First-principles data

HSE06 hybrid DFT gives the neutral point defect Va_{Nb} in a sheet of InNbO3 (30-atom simulation cell) (remark: doubtful: differences from other cells or methods may come from unequal k-meshes, smearings or other settings) a maximum spin magnetic moment on a single atom of 0.169 μB.
BEEF-vdW gives MnRh2S4 in I4_1/amd, tetragonal a maximum spin magnetic moment on a single atom of 4.015 μB.
HSE12 predicts that pyroxene SrCoGe2O6 has a maximum spin magnetic moment on a single atom of 2.740 μB.
DFT-LDA predicts that CrPS4 in C2/m has a maximum spin magnetic moment on a single atom of 2.926 μB. Experiment gives it an ordered moment of 2.8 μB (for Cr, give or take 0.1, at 3 K, by neutron diffraction, on a powder).
TM predicts that RbEuS2O8 in C2/c has a maximum spin magnetic moment on a single atom of 5.915 μB.
TASK gives PbCl2-type EuCl2 a maximum spin magnetic moment on a single atom of 6.630 μB.
r²SCAN+SOC predicts that an isolated sheet of Fe2Ga2S5 in P6_3/mmc, hexagonal (layer count 1) (remark: not the ground state) has a maximum spin magnetic moment on a single atom of 3.544 μB and a largest absolute orbital contribution to an atom's magnetic moment of 0.087 μB.
r2SCAN meta-GGA gives the point defect Ag_{Cu} in Mg5CuO6 in C2/m, monoclinic (sublattice concentration 1/4) a maximum spin magnetic moment on a single atom of 0.673 μB.